Simulation summary

Formula, Symmetry, Case, Functional, Result, measured
lithium nickel cobalt oxide (Li3Ni2CoO6), "C2/m, monoclinic", -, r2SCAN+U, energy of formation -1.6 eV per atom, -
intermetallic CsRbAu2, "Fm-3m, cubic", -, HSE06, computed least direct gap 1.83 eV, -
GdBO3, P-1, -, r²SCAN, volume 12 Å³ per atom, GdBO3 (P63/mmc): volume 12.60 Å³/atom (diffraction)
CdCN2, "R-3m, rhombohedral", -, HSE06, computed least direct gap 3.75 eV, -
Sr3TeS2, "P-3m1, trigonal", -, r²SCAN, energy of formation -2.3 eV per atom, -
NaMg4As3, R-3m, -, "diffusion Monte Carlo on cohesion (with LDA's fixed nodes, against r2SCAN)", correction by diffusion Monte Carlo to the cohesive energy -0.08 eV per atom, -
potassium vanadium chloride (KVCl3), "P63/mmc, hexagonal", -, r2SCAN+U fit to orders, Curie-Weiss temperature by the fit to orders -535 K, -
gadolinium nickel silicide (Gd2NiSi2), "C2/m, monoclinic", -, r²SCAN, volume 19 Å³ per atom, -
WCoB, P-62m, -, r2SCAN+rVV10, density 13.85 g/cm³; energy above competing phases 95 meV/atom; cohesive energy 6.85 eV/atom; states at Fermi level 0.51 per eV per atom, WCoB (Pnma): density 13.69 g/cm³
lead zirconium sulfide (PbZrS3), "Pnma, orthorhombic", -, r²SCAN, bulk modulus 32 GPa, -
manganese rhodium phosphide (MnRhP), "P-62m, hexagonal", -, r²SCAN, energy of formation -0.7 eV per atom, -
PaRe, Cmcm, -, r²SCAN, computed band gap 0.0 eV, -
Hf2Pd3, P4/mmm, compare: mixture, GGA-PBE, band gap in PBE 0.00 eV, -
silver chromium fluoride (Ag2CrF6), "P1, triclinic", -, r2SCAN+U, largest atomic moment 2.15 μB; magnetisation 0.18 T; lead of parallel spins over the best other order 5 meV per magnetic atom, -
lanthanum ruthenium silicide (LaRu3Si2), "P6/mmm, hexagonal", -, GGA-PBEsol, net moment 0.0 μB per atom, -
sodium manganese tin selenide (Na2MnSnSe4), "I-4, tetragonal", -, r²SCAN, density 3.81 g/cm³; energy above competing phases 0 meV/atom; cohesive energy 3.28 eV/atom, -
cubic perovskite KFeF3, -, -, r²SCAN, density 3.65 g/cm³; energy above competing phases 16 meV/atom; cohesive energy 4.31 eV/atom, -
lithium lead lutetium fluoride (LiPbLuF6), "P-6, hexagonal", -, HSE06, computed band gap 5.6 eV, -
lithium copper vanadium oxide (Li3Cu3V2O8), "Pm, monoclinic", -, r²SCAN, volume 11 Å³ per atom, -
BaCuVS4, Ama2, -, GGA-PBE, computed band gap 1.0 eV, -
yttrium platinum antimonide (YPt5Sb), "R-3m, rhombohedral", -, r²SCAN, net moment 0.0 μB per atom, -
YCd3, Fm-3m, -, r²SCAN, density 7.81 g/cm³; energy above competing phases 22 meV/atom; cohesive energy 2.14 eV/atom; states at Fermi level 0.31 per eV per atom, -
galena (PbS), "Fm-3m, cubic", -, HSEsol, net moment 0.0 μB per atom, -
calcium terbium silicide (Ca2Tb3Si3), "P63/mcm, hexagonal", -, r²SCAN, energy of formation -0.7 eV per atom, -